DFT results

formula, symmetry, system, method, result, expt.
P2PbSi, No. 122, -, DFT-HSE06, computed band gap 0.32 eV, -
Ti2V2W, No. 166, -, DFT-r2SCAN, "density of electronic states g(E) within roughly 0.2 eV on either side of the Fermi level 1.398 states/eV per atom; Drude ħω_p (rms average over x, y and z) 4.761 eV; basal-plane Drude plasma energy ħω_p 5.165 eV; c-axis Drude plasma frequency 3.829 eV; ⟨ρλ⟩ (orientational average) 8.358 10⁻¹⁶ Ω m²; (ρλ)_ab 6.991 10⁻¹⁶ Ω m²", -
Ga3P2Sb, No. 119, under 6 GPa pressure, DFT-HSE06, computed band gap 1.35 eV, "Ga3P2Sb (alloy, F-43m): band gap 1.65 eV (film)"
L12 AlCu3, No. 221, under 3 GPa pressure, DFT-r2SCAN, average volume per atom 11.9 Å^3/atom, -